Lu₂S₃ (space group R-3m) | G0W0 from r²SCAN (with r²SCAN's spin-orbit coupling added) | calculated smallest direct gap from G0W0 with spin-orbit coupling 4.23 eV | calculated difference between the direct and fundamental band gaps (G0W0+SOC) 0.59 eV
Ga₂CuO₄ (space group P2₁/m), transition: Néel | HSE06 fit to orders, Monte Carlo (remark: from a model that lacks a coupling along its rows) | Néel temperature TN from a fit to HSE06 energies of magnetic orderings 18 K
Hf₂₂UMgO₂₄N₁₆(021) surface (space group Pm) | r2SCAN | E_surf 1.2 J m-2
La₁₀Na₈N₂S₁₇ (space group Cm) | r2SCAN | mass density 3.86 g/cm3 | E_hull (compound itself excluded from the hull) 5 meV per atom | E_coh per atom 4.99 eV per atom
AlInO₃ (space group P6₃/mmc) | HSE06 | HSE06 minimum same-k energy spacing from the lowest conduction band to the next near the conduction band minimum (up to 5 eV) 1.47 eV
Al₂Ge₂O₇(-143) surface (space group P-1) | r2SCAN | E_surf 1.5 J m-2
Pd₂Ta₃Hg₆S₆(0001) surface (space group P321) | r2SCAN (remark: perhaps lowered by a distortion) | E_surf 0.2 J m-2
CaSc₇V₇O₃₂S(010) surface (space group Fmm2) | r2SCAN | E_surf 0.6 J m-2
CaCs₂I₄ (space group I4/mmm) | r2SCAN | volume per atom 52 Å3/atom
Sb₄SiSe₄S₄ (space group F-43m) | r²SCAN+U | volume per atom 27 Å3/atom
In₅Ti₂ (space group P4/mbm) | r2SCAN | bulk elastic modulus 80 GPa
Mo₂SeS₃ (space group P3m1) | HSE06 | calculated electronic band gap 1.2 eV; vs measured: Mo2SeS3 (alloy, P63/mmc): optical gap 1.79 eV (1 layer, photoluminescence)
FeTa₄SiB₂ (space group I4/mcm) | r2SCAN | ΔEf -0.7 eV per atom
Li3Ti5Ir3Pt2Sn5 (space group I-4m2) | r²SCAN+rVV10 | calculated electronic band gap 1.1 eV
GaBrCl (space group C2/m) | rev-vdW-DF2 | volume per atom 30 Å3/atom
Ag15ZnSiP15N32 (space group P1) | r²SCANh | ΔEf -0.2 eV per atom
NaSiSe₂(100) surface (space group P2/c) | r²SCAN+rVV10 (remark: may be polar) | E_surf 0.7 J m-2
Mg₁₄PbCaTe₁₆ (space group Pmm2) | r2SCAN | net spin moment 0.0 μB/atom
AlZnLa₃SeS₆(10-10) surface (space group P6₃) | r²SCAN+rVV10 | ionization potential (semilocal DFT) 5.56 eV | depth of the conduction band minimum below the vacuum level in semilocal DFT 3.07 eV
Mg3SiSe (space group R-3m) | r²SCAN+rVV10 | modulus of rigidity (G) 30 GPa | Young's modulus 74 GPa
CsAgHg2Si2Te6 (space group P-1) | PBEsol | modulus of rigidity (G) 6 GPa | Young's modulus 15 GPa
Ru₇Sr₄Sb₈ (space group Pmma) | r2SCAN | bulk elastic modulus 78 GPa
AlPtTa (space group P6₃/mmc) | r2SCAN | net spin moment 0.0 μB/atom
Ti₈Ba₄As₈O₃ (space group P4/mmm) | r2SCAN | bulk elastic modulus 74 GPa
TaNaSeS(11-20) surface (space group P6₃mc) | r²SCAN+rVV10 | ionization energy 3.8 eV
MoO3 (space group P4/ncc) | r²SCAN+U+rVV10 | ΔEf -1.9 eV per atom; vs measured: MoO3 (orthorhombic MoO3 type, Pnma): formation enthalpy -180.3 kcal/mol (298 K)
Ba₃GeO(10-11) surface (space group R-3) | r2SCAN (remark: perhaps lowered by a distortion) | E_surf 0.2 J m-2
V₃₁O₄₉ (space group P1) | r2SCAN | net spin moment 0.0 μB/atom
Hf₂CaN₃ (space group P-3m1) | r2SCAN | bulk elastic modulus 209 GPa
Th4N5H (space group P2/m) | r2SCAN | net spin moment 0.0 μB/atom
BeLi₄O₃ (space group Cccm) | GW (G0W0 from r²SCAN) | calculated electronic band gap 8.8 eV
Be₂GeSiN₄(110) surface (space group Pmc2₁) | r2SCAN | E_surf 2.5 J m-2